DFT-PBEsol predicts that Al₃Ga₂In₃P₈ (Cm) (-0.75% biaxial strain in the (001) plane) (remark: doubtful) has a mean electron effective mass of 0.37 m_e.
DFT-PBE gives TiO2 (Fd-3m) a volume of 24.5 Å³/atom. Experimentally, TiO2 (P42/mnm) has a volume of 10.41 Å³/atom (diffraction).
DFT (r2SCAN) predicts that Cd₃Mg₃S₅Se (P3m1) (on the lattice of Mg3Zn3S5Se) has a hole mass (harmonic mean over directions) of 0.500 m_e.
DFT (LDA) predicts that Ta3AlC2 (P63/mmc) (+3% uniaxial strain along [0001]) has a lattice constant a of 3.045 Å, a lattice constant c of 19.58 Å, a density of 12.55 g/cm³, a mean distance to the nearest neighbour of 2.296 Å, a shortest distance from Ta to its first shell of neighbours of 2.171 Å and a longest distance from Ta to its first shell of neighbours of 2.203 Å. As measured, unstrained Ta3AlC2 (P63/mmc) has a = 3.1, c = 19.2 Å (293 K, diffraction) and a density of 12.2 g/cm³ (theoretical density from lattice parameters).
PBE+U gives CaMnNiO₄ (Pmmn) a net magnetic moment of 0.00 μB/atom.
CHGNet 0.3.0+D3(BJ) (machine-learned potential) gives GeO2 (Pa-3) (at 6 GPa) a volume of 8.7 Å³/atom. When GeO2 (P42/mnm) at ambient pressure is measured, the volume is 9.22 Å³/atom (diffraction).
DFT-PBEsol gives Cd₃Mg₄S₄Se₃ (R3m) (+2.4% biaxial strain in the (11-20) plane) an energy relative to the unstrained cell of 7.253 meV/atom and a mean in-plane stress, positive in tension of 2.035 GPa.
PET-MAD-S 1.6+D3(BJ) (machine-learned potential) predicts that TaNbN2 (Imm2) has a lowest optical phonon at the zone centre (negative if imaginary) of 189.2 cm⁻¹.
DFT (LDA) gives AlPS4 (I222) (+2.4% biaxial strain in the (001) plane, other dimensions held) a theoretical band gap of 2.06 eV.
PET-OMat-S (machine-learned potential) gives Cu₃Ni₃Sn₂ (Pmm2) a lowest optical phonon at the zone centre (negative if imaginary) of 90.69 cm⁻¹.
DFT-PBE predicts that AgCr₂K₃O₈ (P-3m1) (remark: doubtful) has a mean electron effective mass of 2.64 m_e.
DFT-PBE gives Co₉MoV₂ (R3m) a lattice constant a of 5.017 Å and a lattice constant c of 18.23 Å.
GFN1-xTB (tight binding) predicts that ordered AlP₀.₅As₀.₅ (P3m1) (-1% biaxial strain in the (0001) plane) has an energy relative to the unstrained cell of 2.028 meV/atom and a mean in-plane stress, positive in tension of -1.532 GPa.
GFN1-xTB (tight binding) gives MgPb₄Se₃Te₂ (Cm) a lowest optical phonon at the zone centre (negative if imaginary) of -68.68 cm⁻¹.
DFT-PBEsol gives a sheet of HfSnS2Te2 (-3% uniaxial strain in its plane, at right angles to a shortest lattice vector) a density of states within about 0.2 eV of the Fermi level of 0.272 states/eV per atom and a uniaxial stress, positive in tension of -1.600 N/m.
DFT-PBEsol predicts that NaTl-type InLi has a formation energy of -0.30 eV/atom.